DFT results

Experiment gives LuAuSn (F-43m) a volume of 23.58 Å³/atom (diffraction). According to optB88-vdW, LuAuSn [#186] has a mean atomic volume of 23.3 Å³ per atom. Experiment gives TiN (Fm-3m) a volume of 9.49 Å³/atom (diffraction). According to PBE, rock-salt TiN [Fm-3m] has a mean atomic volume of 9.6 Å³ per atom.